{"compound": "LiInI4O12", "space_group": "P-1", "system": "sheet, 2 layers", "measured": "bulk LiInI4O12 (P-1): band gap 4.27 eV (optical diffuse reflectance)", "method": "r²SCAN+D3(BJ)-ATM", "calculated energy gap [eV]": 3.79}
{"compound": "Cu5Zn2Al", "space_group": "I4/mmm", "system": "(100) surface, 9.3 Å film", "method": "hybrid DFT (HSE06)", "calculated energy gap [eV]": 0.00}
{"compound": "tetragonal Ti2ZrRh3", "space_group": "P4/mmm", "method": "DFT (r2SCAN)", "calculated energy gap [eV]": 0.00}
{"compound": "rhombohedral RuNi2Cu2", "space_group": "R-3m", "system": "(10-11) face, 6.6 Å film", "method": "hybrid DFT (HSE06)", "calculated energy gap [eV]": 0.00}
{"compound": "trigonal BaCa2Br6", "space_group": "P-31m", "system": "(11-20) face, 7.4 Å film", "method": "HSEsol", "calculated energy gap [eV]": 5.50}
{"compound": "orthorhombic SrSn4", "space_group": "Cmcm", "system": "(110) face, 18.3 Å film", "measured": "bulk SrSn4 (Cmcm): band gap 0 eV (a metal, no gap)", "method": "DFT (PBEsol)", "calculated energy gap [eV]": 0.00}
{"compound": "Ag2Ga2SSe3", "space_group": "C2", "system": "(100) surface, 16.3 Å film", "method": "HISS", "calculated energy gap [eV]": 2.48}
{"compound": "PtPdNi2", "system": "(11-20)-oriented film, about 8 Å thick, with Zn for the outermost Pd", "method": "hybrid DFT (HSE06)", "calculated energy gap [eV]": 0.00}
{"compound": "stishovite (SiO2)", "space_group": "P4_2/mnm", "system": "(110) face, 8.9 Å film", "measured": "bulk SiO2 (P42/mnm): optical gap 8.75 eV (single crystal, 290 K, optical absorption threshold)", "method": "HSEsol", "calculated energy gap [eV]": 5.57}
{"compound": "orthorhombic ordered Ag2Al0.5Ga0.5", "space_group": "Pmc2_1", "method": "hybrid DFT (HSE06)", "calculated energy gap [eV]": 0.00}
{"compound": "orthorhombic ZrNb2WS8", "space_group": "Pmm2", "method": "r²SCAN+D3(BJ)", "calculated energy gap [eV]": 0.00}
{"compound": "orthorhombic ordered Cd0.5Zn0.5Te", "space_group": "Pmc2_1", "system": "(010) face, 7.7 Å film", "method": "HSE12s", "calculated energy gap [eV]": 2.46}